According to MACE-MPA-0 (machine-learned potential), Ca₂BiTaO₆ [P4/mmm, No. 123] has a volume per atom of 15 Å³ per atom. According to GGA-PBE, ordered In₀.₅Sc₀.₅N [P4/mmm, No. 123] (in the YScN₂ lattice) has a mean NN distance of 2.360 angstrom and a mean In-site bond distance (CN = 6) of 2.365 angstrom. According to revPBE+D3(BJ), Ba₂PSbSe₆ [Fm3̄m, No. 225] (in the Ba₂PSbS₆ lattice) has a calculated energy band gap of 0.0 eV. According to PET-OMat-S (machine-learned potential), 2H-GaCuO2 [P63/mmc] has a volume per atom of 11 Å³ per atom. Experimentally, GaCuO2 (R-3m) has a volume of 11.32 Å³/atom (diffraction).